## CsLa2CuSe4 (Cmcm), (130) surface
r2SCAN+rVV10 results
surface energy: 0.5 J/m²

## LiO6TaTe (R3), element: Na
the filling of voids (a learned potential's choice of filling) results
Na atoms taken up per formula unit: 1

## (0001) MnSe4Si2 surface (R-3m)
r2SCAN+rVV10 results
work function: 4.7 eV

## In7Se16Te4Tl (I-4)
r2SCAN+rVV10 results
bulk modulus: 25 GPa

## Hg2Mg3S5 (I-4m2)
HSE06 with spin-orbit coupling where it matters, averaged at 300 K, over all directions results
mean hole mass in HSE06: 1.29 mₑ

## (0001) Ni2ScSn2Zr surface (R3m), non-spin-polarized
DFT (r2SCAN) results
surface energy: 1.5 J/m²

## Al3CuSc3Si2 (P-62m)
DFT (r2SCAN) results
bulk modulus: 107 GPa

## (010) AgCuO4V surface (Pnma), on: anion
r2SCAN+U results
adsorption energy of H on an anion: -1.04 eV

## Pd5SiSn (P4/mmm)
DFT (r2SCAN) results
shear modulus: 65 GPa
Young's modulus: 173 GPa

## (100) Cd3OTi3 surface (Fd-3m)
r2SCAN+rVV10 results
remark: perhaps lowered by a distortion
surface energy: 1.2 J/m²

## periclase (magnesium monoxide)
r2SCAN+U results
formation energy: -3.0 eV per atom
measured: formation enthalpy = -601.49 kJ/mol, or -3.117 eV/atom (periclase, 298 K, calorimetry)

## Na3Co2SbO6 (C2/m)
r2SCAN+U results
remark: the magnetic order is undecided
largest atomic moment: 2.62 μB
magnetisation: 0.53 T
lead of parallel spins over the best other order: 0.0 meV per magnetic atom
measured: ordered moment = 1.79 μB (for Co, 1.5 K, neutron powder diffraction)

## CoMg8Pd40Sb7 (I4/mmm)
DFT (r2SCAN) results
density: 9.51 g/cm³
energy above competing phases: 28 meV/atom
cohesive energy: 4.03 eV/atom
states at Fermi level: 0.33 per eV per atom

## Fe2Pt (I41/amd)
DFT (r2SCAN) results
elongation of the equilibrium shape: 1
flatness of the equilibrium shape: 1.06
mean surface energy of the equilibrium shape: 2.06 J/m²
formation energy of a 5 nm particle: -0.003 eV per atom
sphericity of the equilibrium shape: 0.96

## thortveitite (scandium pyrosilicate)
DFT (r2SCAN) results
static dielectric constant: 10

## CoNi7O48Ta16 (C2/m)
r2SCAN+U results
bulk modulus: 210 GPa